Simulation summary

According to PBEsol ΔSCF, scaled to measurement, sodium calcium hafnium oxide (Na₂CaHfO₄) (C2/m) has a position of the lowest-energy 4f-5d absorption band of trivalent cerium of 2.56 eV and a Ce³⁺ 5d → 4f emission band position of 2.30 eV.
At the PBEsol ΔSCF, scaled to measurement level, barium calcium sulfide (BaCa₄S₅) (C2/m) (site: Ba) shows a position of the lowest-energy 4f-5d absorption band of trivalent cerium of 2.79 eV and a Ce³⁺ 5d → 4f emission band position of 2.54 eV.